When the (010) surface of Sc6NiGa5 [Cmmm] (13.9 Å film) is calculated with DFT (LDA), the DOS within ~0.2 eV of E_F is 0.688 states/eV per atom.

We ran r²SCAN+D4 on neutral V_Al in tetragonal BeGaAlSe4 [I-4] (56-atom supercell, elemental reference states) (remark: doubtful: it includes the strain energy of another functional's geometry) and found that its energy of formation is 5.4 eV.

When orthorhombic Sb2Se3 is calculated with PET-OMAD-S+D3(BJ) (machine-learned potential), the mean atomic volume is 25 A^3/atom. When it is measured, the volume is 27.09 Å³/atom (diffraction).

When the (11-20) facet of rhombohedral Ag5Al3 [R3m] (4.4 Å thin film) is calculated with r²SCAN+D3(BJ)-ATM, the DOS within ~0.2 eV of E_F is 0.470 states/eV per atom.

We ran DFT-PBEsol on orthorhombic BaSn2O3 [Imma] (remark: without LO-TO splitting) and found that its ω_max(Γ) is 577 1/cm.

We ran DFT-HSE06 on N_O in cubic Ba3InO [Pm-3m] (25% N-doped) and found that its DOS within ~0.4 eV of E_F is 0.705 states/eV per atom.

We ran DFT-PBEsol on a (10-10)-cut slab of WTi2O6 (roughly 13 angstroms thick, using the ordered phase's crystallographic axes, outermost titanium atoms replaced by molybdenum) and found that its vacuum work function is 3.5 eV.

When trigonal Pd2Ag7 [P-31m] is calculated with DFT-r2SCAN (remark: doubtful), the DOS within ~0.4 eV of E_F is 0.337 states/eV per atom.

When neutral V_In (site 7 of 7) in rhombohedral In7PAs4Sb2 [R3m] (periodic cell with 42 atoms) is calculated with DFT-PBEsol (remark: doubtful: it relaxed to a cell whose proportions differ from the given one's by over 8%), the net spin magnetisation per cell is 0.755 μB and the largest single-site spin moment (m_max) is 0.168 μB.

We ran HSEsol on the (10-10) facet of trigonal Ca2CdO3 [P-3m1] (8.8 Å thin film) (remark: doubtful: it includes the strain energy of another functional's geometry) and found that its surface energy σ is 1.9 J/m2.

When Fe_Co (site 4 of 8) in trigonal Co4NiCu [P3m1] (12.5% Fe-doped) is calculated with DFT-PBEsol, the DOS within ~0.4 eV of E_F is 0.985 states/eV per atom, the spin polarisation near the Fermi level is -49.22 %, the net spin magnetisation per cell is 14.74 μB and the largest single-site spin moment (m_max) is 2.135 μB.

We ran DFT (LDA) on neutral Al_Cr in tetragonal CrCuAl2 [P4/mmm] (32-atom supercell, elemental reference states) (remark: doubtful: it includes the strain energy of another functional's geometry) and found that its energy of formation is 0.6 eV.

When tetragonal Pb2SSe [I4_1/amd] is calculated with DFT-HSE06, the calculated band gap is 0.8 eV. Experimentally, PbS0.5Se0.5 (alloy, Fm-3m) has a band gap of 0.33 eV (300 K).

We ran MS-B86bl on Rh substituting for W in SrWO4 [C2/c] (1 in 4) and found that its net spin magnetisation per cell is 1 μB and its largest single-site spin moment (m_max) is 0.394 μB.

We ran HSE03 on tetragonal In3Te [P4/mmm] and found that its calculated band gap is 0.0 eV.

When the (100) surface of BaIrRhSi2 [I-4m2] (4.1 Å film) is calculated with DFT-PBEsol, the vacuum work function is 4.4 eV.

We ran PET-MAD-S 1.6+D3(BJ) (machine-learned potential) on a sheet of SbSeCl [P3m1] (4 layers) and found that its cleaving energy is 0.3 J/m2.

We ran DFT-PBEsol on the (10-10) surface of Pd2NiAu [R-3m] (4.8 Å film) and found that its DOS within ~0.2 eV of E_F is 1.366 states/eV per atom, its spin polarisation near the Fermi level is -63.58 % and its largest single-site spin moment (m_max) is 0.991 μB.

We ran r²SCAN+D4 on Al substituting for Si in Cd4SiSe6 [Cc] (1 in 4) (remark: doubtful: it includes the strain energy of another functional's geometry) and found that its ΔE_sub is 0.3 eV.

We ran DFT-HSE06 on the (100) facet of tetragonal Mg2AgGaSe4 [I-42m] (6.0 Å thin film) and found that its surface energy σ is 0.7 J/m2.

We ran DFT-HSE06 on ScGa2AlO6 [C2/c] and found that its calculated band gap is 4.9 eV.

We ran DFT-r2SCAN on neutral Mo_i in tetragonal Fr2MoOCl5 [I4mm] (periodic cell with 36 atoms) and found that its largest displacement magnitude among host-lattice atoms is 0.986 Å.

When monoclinic MgGaAs [C2] is calculated with rVV10, the DOS within ~0.2 eV of E_F is 0.039 states/eV per atom.

When orthorhombic CsKMgSnS4 [I222] is calculated with GAM, the orientationally averaged effective hole mass (harmonic average) is 0.996 mₑ, the maximum phonon frequency at Γ (simulation cell) is 352.1 1/cm and the energy relative to the composition-weighted average of Cs2MgSnS4 and K2MgSnS4 in their I-42m forms is 8.647 meV atom⁻¹.

We ran optB88-vdW on triclinic Pt4NiCuAl9 [P1] and found that its DOS within ~0.4 eV of E_F is 0.466 states/eV per atom.

When monoclinic Pt4BiSb3Se4 [Cm] is calculated with DFT-PBEsol, the mean atomic volume is 22 A^3/atom.

We ran DFT-PBEsol on the (001) facet of orthorhombic AuAg [Pmma] (15.0 Å thin film) and found that its surface energy σ is 1.0 J/m2.

We ran rVV10 on tetragonal Y3Ni2Zn [P4/mmm] and found that its DOS within ~0.2 eV of E_F is 0.760 states/eV per atom.

When neutral V_Ir in rhombohedral La2Ir3Ga [R-3m] (periodic cell with 24 atoms) is calculated with DFT-r2SCAN, the avg. 1NN radial relaxation around the defect (+ outward, − inward) is 0.018 Å and the largest displacement magnitude among host-lattice atoms is 0.139 Å.

We ran r²SCAN+SOC on a neutral C interstitial in Ta4WC2N3 [P3m1] (40-atom cell) (remark: doubtful: the average over energy may be far from the value at the Fermi level itself, and can even change the other way) and found that its DOS within ~0.4 eV of E_F is 0.241 states/eV per atom.

We ran DFT-r2SCAN on the (101) facet of tetragonal VSn2 [I4/mcm] (4.1 Å thin film) and found that its surface energy σ is 0.8 J/m2.

When neutral V_Ba (next to 6 As and 8 Pd) in orthorhombic Ba2Pd3As3 [Immm] (periodic cell with 32 atoms) is calculated with DFT-PBEsol, the DOS within ~0.4 eV of E_F is 0.466 states/eV per atom.